PET-OMat-S (machine-learned potential) run on Li₂ZnSiS₂Te₂ (C2) (remark: without LO-TO splitting) finished: highest optical phonon frequency at Γ = 485 cm⁻¹
r²SCAN run on Ba₂SrLa₃Ca₆ (I4mm), biaxially strained by +1.5% in the (110) plane (remark: without LO-TO splitting) finished: highest optical phonon frequency at Γ = 151 cm⁻¹
GGA-PBEsol run on InAl₄BSb₆ (P3m1) (remark: without LO-TO splitting) finished: highest optical phonon frequency at Γ = 539 cm⁻¹
r²SCAN run on Li5CuO4 (C2/m), -1.5% biaxial strain in the (100) plane, other dimensions held (remark: without LO-TO splitting) finished: highest optical phonon frequency at Γ = 678 cm⁻¹
GGA-PBEsol run on Pb₄Bi₂O (I4/mmm), in the unit cell of Ca₄Bi₂O (remark: without LO-TO splitting) finished: highest optical phonon frequency at Γ = 245 cm⁻¹
r²SCAN run on FeCoNi₂ (P4/mmm), biaxially strained by +2% in the (001) plane (remark: without LO-TO splitting) finished: highest optical phonon frequency at Γ = 286 cm⁻¹
r²SCAN run on Cu2ZnSnS4 (I-42m) (remark: without LO-TO splitting) finished: highest optical phonon frequency at Γ = 349 cm⁻¹ [measured: Cu2ZnSnS4 (I-4): highest zone-centre phonon 352 cm⁻¹ (single crystal, polarised Raman scattering)]
vdW-DF2 run on B20 CoSi (P2₁3), uniaxially strained by -1.5% along [111] (remark: without LO-TO splitting) finished: highest optical phonon frequency at Γ = 400 cm⁻¹ [measured: unstrained CoSi (P213): highest zone-centre phonon 420 cm⁻¹ (single crystal, infrared reflectivity)]
GGA-PBEsol run on Ba3InO (Pm-3m) (remark: without LO-TO splitting) finished: highest optical phonon frequency at Γ = 145 cm⁻¹
GGA-PBEsol run on NbIrCo (P6₃/mmc), +3.6% strain along [11-20], no Poisson relaxation (remark: without LO-TO splitting) finished: highest optical phonon frequency at Γ = 238 cm⁻¹
PET-OMat-S (machine-learned potential) run on TaNb3C2P2 (P3m1) (remark: without LO-TO splitting) finished: highest optical phonon frequency at Γ = 597 cm⁻¹
r²SCAN run on Ba2PdLi (R3m), on the lattice of Ba2NiLi (remark: doubtful: differences from other cells or methods may come from unequal k-meshes, smearings or other settings; without LO-TO splitting) finished: highest optical phonon frequency at Γ = 332 cm⁻¹
MACE-MPA-0 (machine-learned potential) run on Mo₇Ag (P4/mmm) (remark: without LO-TO splitting) finished: highest optical phonon frequency at Γ = 217 cm⁻¹
r²SCAN run on CuZn₂GaS₄ (I-42m) (remark: without LO-TO splitting) finished: highest optical phonon frequency at Γ = 354 cm⁻¹
r2SCAN+D3(BJ)-ATM run on CaMg₂CdO₄ (Cmmm) (remark: without LO-TO splitting) finished: highest optical phonon frequency at Γ = 592 cm⁻¹
HSE06 run on SnGe₃C₂ (P3m1) (remark: without LO-TO splitting) finished: highest optical phonon frequency at Γ = 681 cm⁻¹
MACE-MPA-0 (machine-learned potential) run on Ba₂PdAgC (P4/mmm) (remark: without LO-TO splitting) finished: highest optical phonon frequency at Γ = 594 cm⁻¹
SevenNet-l3i5 (machine-learned potential) run on W₃V (Cmmm) (remark: without LO-TO splitting) finished: highest optical phonon frequency at Γ = 268 cm⁻¹
HSE06 run on Ru₂Al₃ (P-3m1) (remark: without LO-TO splitting) finished: highest optical phonon frequency at Γ = 368 cm⁻¹
GGA-PBEsol run on SrMg₂In (F-43m) (remark: without LO-TO splitting) finished: highest optical phonon frequency at Γ = 194 cm⁻¹
MACE-MPA-0 (machine-learned potential) run on Ag₃TiAl₄ (P4/mmm), in the unit cell of Ag₃CoAl₄ (remark: without LO-TO splitting) finished: highest optical phonon frequency at Γ = 320 cm⁻¹
MACE-MPA-0 (machine-learned potential) run on PdSn₄ (Ccce) (remark: without LO-TO splitting) finished: highest optical phonon frequency at Γ = 142 cm⁻¹
HSE06 run on Zr₂AgGa (P4/mmm) (remark: without LO-TO splitting) finished: highest optical phonon frequency at Γ = 211 cm⁻¹
PET-OMat-S (machine-learned potential) run on Li₂HgCl₃I (P1) (remark: without LO-TO splitting) finished: highest optical phonon frequency at Γ = 351 cm⁻¹